First-principles data

ZrNb3N4 (R-3m, No. 166) by PET-MAD-S 1.6 (machine-learned potential) → lowest optical phonon at the zone centre (negative if imaginary) -136.0 cm⁻¹
Sc2InN3 (Immm), +1.2% biaxial strain in the (001) plane by RPBE → volume 12.6 Å³ per atom
Na2SrGeS4 (I-42m, No. 121), uniaxial strain ∥ [001]: +1.5% by GGA-PBEsol → volume 23.8 Å³ per atom [expt.: unstrained Na2SrGeS4 (R3c): volume = 23.15 Å³/atom (296 K, diffraction)]
FeCoSn2 (P21, No. 4) by SevenNet-l3i5 (machine-learned potential) (remark: without LO-TO splitting) → highest zone-center phonon frequency 227 cm⁻¹
zinc blende BeSe, uniaxial strain ∥ [111]: -3.6%, transverse dimensions constant by GGA-PBEsol (remark: without LO-TO splitting) → highest zone-center phonon frequency 550 cm⁻¹ [expt.: BeSe (F-43m): highest zone-centre phonon = 501 cm⁻¹ (film, Raman scattering)]
SnGeO4 (Cmmm, No. 65), under biaxial strain of +3% in the (010) plane by r²SCAN (remark: without LO-TO splitting) → highest zone-center phonon frequency 766 cm⁻¹
GaAl2AsSb2 (Imm2, No. 44), at a pressure of 3 GPa by MACE-MPA-0 (machine-learned potential) (remark: without LO-TO splitting) → highest zone-center phonon frequency 343 cm⁻¹
LiZnN (P-43m, No. 215) by revPBE+D3(BJ) → volume 9.7 Å³ per atom [expt.: LiZnN (F-43m): volume = 9.67 Å³/atom (diffraction)]